Hf3Ta3Al6C10 (hafnium tantalum aluminum carbide) (space group P-3m1, No. 164) | GGA-PBEsol | density: 8.992 g/cm³ | mean distance to the nearest neighbour: 2.101 Å | lattice constant a: 3.283 Å | lattice constant c: 26.91 Å | mean distance from the Ta site to its 6 nearest neighbours: 2.291 Å
ordered AlSe0.5S0.5 (space group P-6m2, No. 187) | PBE+D3(BJ) | density: 2.985 g/cm³ | mean distance to the nearest neighbour: 2.382 Å | lattice constant a: 3.636 Å | lattice constant c: 16.03 Å | mean distance from the Al site to its 4 nearest neighbours: 2.428 Å
CdMg2PCl3 (space group P4/mmm, No. 123) | GGA-PBE | density: 3.228 g/cm³ | mean distance to the nearest neighbour: 2.619 Å | lattice constant a: 5.429 Å | lattice constant c: 5.207 Å | mean distance from the P site to its 6 nearest neighbours: 2.678 Å
Mg3ReH7 (space group P63/mmc) | GGA-PBEsol | density: 4.203 g/cm³ | mean distance to the nearest neighbour: 1.832 Å | lattice constant a: 4.786 Å | lattice constant c: 10.60 Å | mean distance from the Mg site to its first shell of neighbours: 2.269 Å [measured: a = 4.862, c = 10.594 Å (X-ray powder diffraction)]
Cu2SnTe3 (copper tin telluride) (space group Cc, No. 9) | GGA-PBE | density: 5.869 g/cm³ | mean distance to the nearest neighbour: 2.633 Å | lattice constant a: 7.582 Å | lattice constant b: 13.11 Å | lattice constant c: 7.598 Å | β of the conventional cell: 109.6 ° [measured: Cu2SnTe3 (cubic, F-43m): density 6.29 g/cm³ (X-ray density from lattice parameters)]
Nb2Si (niobium silicide) (space group Fm-3m, No. 225) | GGA-PBE | density: 6.402 g/cm³ | mean distance to the nearest neighbour: 2.622 Å | lattice constant a: 6.054 Å | mean distance from the Nb site to its 3 nearest neighbours: 2.622 Å
Sn2N2S (space group P6_3/mmc, No. 194) | GGA-PBEsol | density: 6.626 g/cm³ | lattice constant a: 3.559 Å | lattice constant c: 13.59 Å
SnCd2F6 (tin cadmium fluoride) (space group Cmmm, No. 65) | GGA-PBE | density: 5.719 g/cm³ | mean distance to the nearest neighbour: 2.412 Å | lattice constant a: 5.603 Å | lattice constant b: 16.82 Å | lattice constant c: 5.638 Å
FeCu6GeS8 (space group F-43m, No. 216), -0.8% biaxial strain in the (001) plane | GGA-PBEsol | density: 4.598 g/cm³ | mean distance to the nearest neighbour: 2.222 Å | shortest distance from Fe to its first shell of neighbours: 2.174 Å | longest distance from Fe to its first shell of neighbours: 2.174 Å | strain normal to the (001) plane: 1.137 %
InAlNSb (space group R3m) | GGA-PBE | density: 5.175 g/cm³ | mean distance to the nearest neighbour: 2.175 Å | lattice constant a: 3.937 Å | lattice constant c: 19.90 Å | mean distance from the Al site to its first shell of neighbours: 1.866 Å
GaAlPBi (space group Ima2, No. 46) | GGA-PBE | density: 5.267 g/cm³ | mean distance to the nearest neighbour: 2.500 Å | lattice constant a: 8.399 Å | lattice constant b: 8.489 Å | lattice constant c: 11.91 Å
Sr3AlN3 (strontium aluminum nitride) (space group P6_3/m, No. 176) | GGA-PBEsol | density: 4.183 g/cm³ | mean distance to the nearest neighbour: 2.142 Å | lattice constant a: 7.552 Å | lattice constant c: 5.333 Å | mean distance from the Al site to its 3 nearest neighbours: 1.853 Å
Ba3Si2 (barium silicide) (space group P4_32_12, No. 96) | GGA-PBEsol | density: 4.795 g/cm³ | mean distance to the nearest neighbour: 2.986 Å | lattice constant a: 6.196 Å | lattice constant c: 16.89 Å | mean distance from the Si site to its first shell of neighbours: 2.432 Å
Ge3SSe2 (space group I4/mmm, No. 139) | GGA-PBEsol | density: 5.448 g/cm³ | mean distance to the nearest neighbour: 2.703 Å | lattice constant a: 3.886 Å | lattice constant c: 16.47 Å | mean distance from the Ge site to its 6 nearest neighbours: 2.747 Å
Cs2YAgCl6 (cesium yttrium silver chloride) (space group P4/mmm, No. 123), P4/mmm order with 67% unlike pairs | GGA-PBEsol | density: 3.769 g/cm³ | mean distance to the nearest neighbour: 2.818 Å
InGa6As3Sb4 (space group R3m, No. 160) | GGA-PBE | density: 5.228 g/cm³ | mean distance to the nearest neighbour: 2.593 Å | lattice constant a: 4.302 Å | lattice constant c: 74.02 Å | mean distance from the In site to its 4 nearest neighbours: 2.743 Å
TaCoCu (space group Imma) | r²SCAN | density: 13.08 g/cm³ | mean distance to the nearest neighbour: 2.509 Å | lattice constant a: 4.712 Å | lattice constant b: 4.855 Å | lattice constant c: 6.738 Å | mean distance from the Ta site to its 16 nearest neighbours: 2.832 Å
ordered InGa0.5Al0.5Se3 (space group P-6m2, No. 187) | GGA-PBE | density: 5.228 g/cm³ | mean distance to the nearest neighbour: 2.605 Å | lattice constant a: 4.233 Å | lattice constant c: 16.38 Å | mean distance from the Se site to its first shell of neighbours: 2.642 Å
intermetallic Co3Pd4Sn4 (space group P3m1, No. 156) | GGA-PBEsol | density: 10.31 g/cm³ | mean distance to the nearest neighbour: 2.579 Å | lattice constant a: 4.316 Å | lattice constant c: 10.75 Å | mean distance from the Pd site to its first shell of neighbours: 2.813 Å
Pb2CGe (space group P-6m2) | rev-vdW-DF2 | density: 7.898 g/cm³ | mean distance to the nearest neighbour: 2.638 Å | lattice constant a: 4.569 Å | lattice constant c: 5.803 Å | mean distance from the Pb site to its 3 nearest neighbours: 2.638 Å
ordered Mg0.5Zn0.5S0.75Se0.25 (space group Pm, No. 6) | GGA-PBE | density: 3.275 g/cm³ | mean distance to the nearest neighbour: 2.412 Å | lattice constant a: 6.528 Å | lattice constant b: 3.987 Å | lattice constant c: 6.906 Å | β of the conventional cell: 90.03 °
TiTaO4 (titanium tantalum oxide) (space group Cmmm, No. 65) | GGA-PBEsol | density: 7.282 g/cm³ | mean distance to the nearest neighbour: 1.999 Å | lattice constant a: 6.624 Å | lattice constant b: 6.752 Å | lattice constant c: 2.986 Å | mean distance from the Ta site to its 6 nearest neighbours: 2.013 Å
SnCdPSb (space group R3m, No. 160) | PBE+D3(BJ) | density: 5.371 g/cm³ | mean distance to the nearest neighbour: 2.592 Å | lattice constant a: 4.373 Å | lattice constant c: 21.50 Å | mean distance from the Cd site to its 3 nearest neighbours: 2.557 Å
L12 ZnPt3 (space group Pm-3m, No. 221), +1% uniaxial strain along [001] | GGA-PBEsol | density: 18.54 g/cm³ | mean distance to the nearest neighbour: 2.729 Å | shortest distance from Pt to its first shell of neighbours: 2.729 Å | longest distance from Pt to its first shell of neighbours: 2.748 Å | mean transverse strain: -0.399 %
VSn2 (space group P6422) | GGA-PBEsol | density: 8.364 g/cm³ | mean distance to the nearest neighbour: 2.852 Å | lattice constant a: 5.215 Å | lattice constant c: 7.291 Å | mean distance from the Sn site to its 10 nearest neighbours: 2.952 Å
vysotskite (palladium sulfide) | GGA-PBEsol | density: 6.822 g/cm³ | mean distance to the nearest neighbour: 2.315 Å | lattice constant a: 6.403 Å | lattice constant c: 6.577 Å | mean distance from the S site to its 4 nearest neighbours: 2.325 Å [measured: density 6.728 g/cm³ (tetragonal, single crystal), a = 6.429, c = 6.608 Å (PdS type, tP16)]
YbSiCO (space group P3m1) | GGA-PBEsol | density: 6.390 g/cm³ | mean distance to the nearest neighbour: 1.944 Å | lattice constant a: 3.440 Å | lattice constant c: 5.809 Å | mean distance from the Yb site to its 4 nearest neighbours: 2.282 Å
15R-zinc sulfide | r²SCAN | density: 4.138 g/cm³ | mean distance to the nearest neighbour: 2.332 Å | lattice constant a: 3.808 Å | lattice constant c: 46.71 Å | shortest distance from Zn to another atom: 2.332 Å [measured: a = 3.82, c = 46.8 Å (15R, hexagonal axes); ZnS (α (hexagonal), P63mc): density 4.09 g/cm³ (theoretical density)]
TeSeMoO9 (space group Amm2, No. 38) | GGA-PBE | density: 4.613 g/cm³ | mean distance to the nearest neighbour: 1.860 Å | lattice constant a: 3.794 Å | lattice constant b: 5.322 Å | lattice constant c: 15.92 Å | mean distance from the Se site to its 6 nearest neighbours: 1.851 Å
ordered AlAs0.5Sb0.5 (space group P3m1, No. 156) | GGA-PBEsol | density: 3.999 g/cm³ | mean distance to the nearest neighbour: 2.521 Å | lattice constant a: 4.177 Å | lattice constant c: 6.889 Å | mean distance from the Al site to its 4 nearest neighbours: 2.569 Å
IrNiSi (iridium nickel silicide) (space group F-43m, No. 216) | GGA-PBE | density: 10.84 g/cm³ | mean distance to the nearest neighbour: 2.403 Å | lattice constant a: 5.550 Å | mean distance from the Ir site to its 4 nearest neighbours: 2.403 Å
Nb3AlCN3 (space group Pmm2) | r²SCAN | density: 7.190 g/cm³ | mean distance to the nearest neighbour: 2.122 Å | lattice constant a: 3.046 Å | lattice constant b: 4.358 Å | lattice constant c: 6.259 Å | mean distance from the Al site to its 6 nearest neighbours: 2.101 Å